How well do first-principles methods describe NaNiH3 (Pm-3m)?

Bulk modulus: calculated: r2SCAN 78.5 GPa | measured: 69.9 GPa (powder, 295 K, in situ synchrotron XRD on decompression)